Calculated properties

Formula & Symmetry & System & observed & Method & Calculated bandgap energy [eV] \\
\hline
rhombohedral Sb2Te3 & R-3m & -1.6% uniaxial strain along [1-100] & unstrained Sb2Te3 (R-3m): band gap = 0.3 eV (300 K) & r2SCAN+D3(BJ) & 0.3 \\
Mg3HgSe4 & P-43m & +2.4% biaxial strain in the (111) plane & - & r2SCAN0 & 2.9 \\
ordered Sc0.25Ga0.25Al0.5N & P3m1, no. 156 & uniaxial [0001] strain of +1% & - & WC & 2.8 \\
NbZn2Ga & P4/mmm & -2.25% uniaxial strain along [100], other dimensions held & - & HSE06 & 0.0 \\
InBa2O3Br & P4/nmm, no. 129 & under biaxial strain of +2% in the (001) plane, other dimensions fixed & - & evGW@r2SCAN & 3.5 \\
InCa2NaCl6 & R3, no. 146 & - & - & TPSSh & 4.4 \\
ZnFe2Ti3 & P4/mmm, no. 123 & under 2.5 GPa & - & HSE06 & 0.0 \\
GaY & Cmcm, no. 63 & - & - & HSE12s & 0.0 \\
WAl2O6 & P-31m, no. 162 & - & - & HSE06 & 3.8 \\
ZnGaInO4 & Imma, no. 74 & - & ZnGaInO4 (R-3m): band gap = 3.27 eV (powder, optical gap) & r2SCAN & 2.3 \\
Fe5W3 & R32 & - & - & r2SCAN+rVV10 & 0.0 \\
Cs2Li2HfSe4 & C222 & - & - & B3LYP+SOC & 3.9 \\